Calculated properties

GGA-PBE predicts that W4Ti [R-3m] has a net spin moment of 0.00 μB/atom. As measured, Li2MoO4 (R-3) has a formation enthalpy of -363.36 kcal/mol, or -2.251 eV/atom (298 K). GGA-PBE gives lithium orthomolybdate [Cmcm] an E_form of -2.13 eV/atom. r²SCAN gives PtLaH6 [R-3m] a theoretical density of 7.10 g/cc, a cohesive energy of 3.37 eV/atom and a N(E_F) of 0.19 per eV per atom. Measurements on AlTiCo2 (Fm-3m) find a formation enthalpy of -220 kJ/mol (powder, 298 K, high-temperature direct synthesis calorimetry). GGA-PBE gives L21 AlTiCo2 an E_form of -0.62 eV/atom.